Fe4ZrSi2 (#136), (100) facet, film 3.4 angstroms in thickness by HSE (remark: doubtful) -> work function 4.4 eV
Y2C electride, (10-11) facet, film 6.1 angstroms in thickness by r²SCAN -> work function 2.9 eV [experiment: Y2C (R-3m): work function 2.9 eV (polycrystal, photoelectron spectroscopy)]
YbOBr (P4/nmm), sheet, 3 layers by HSE06+D3(BJ) (remark: doubtful) -> work function 7.6 eV
NbTi2 (#139), (001) facet, film 4.4 angstroms in thickness by r²SCAN -> work function 3.3 eV
In4RuLa, (001) film, ≈15-Å-thick layer with the outermost In substituted by Sn, indices in the ordered crystal's lattice basis by GGA-PBEsol -> work function 3.3 eV
AlCu8, (100) film, approx. thickness: 8 Å, orientation: {110} (parent cubic basis), substitution: Ni for outermost Cu by LDA -> work function 4.8 eV
HfTa2Mn3, (110) film, about 9 Å thick, with Fe for the outermost Mn by HSE (remark: doubtful) -> work function 4.5 eV
VCoGe (Pnma), (010) surface, 3.6 Å film by HSE -> work function 4.7 eV
Ba3SiCl2 (Immm), (100) surface, 11.7 Å film by mBEEF -> work function 2.3 eV
rutile-type CrO2, (100) facet, film 4.4 angstroms in thickness by GGA-PBEsol -> work function 5.8 eV
Ti6C5 (#12), (110) facet, film 8.7 angstroms in thickness by HSE -> work function 2.6 eV
YLaMg, (100) film, approximately 8 Å thick, with Zn on the outermost Mg sites by MS1 -> work function 3.0 eV